Calculations on Ca2Zn3Ge (Fmmm) with DFT (r2SCAN) yield a volume of 20.9 Å³ per atom.
Calculations on ScPdAs (P-62m) with DFT (r2SCAN) yield a volume of 17.1 Å³ per atom.
Calculations on Sr₂Ag₂Zn (C2/m) with DFT (r2SCAN) yield a volume of 27.5 Å³ per atom.
Calculations on C₁₂H₆O₂S₂ (P2₁/c) with r2SCAN+rVV10 yield a volume of 10.9 Å³ per atom. Experiment gives C12H6O2S2 (P21/c) a volume of 11.26 Å³/atom (95 K, diffraction).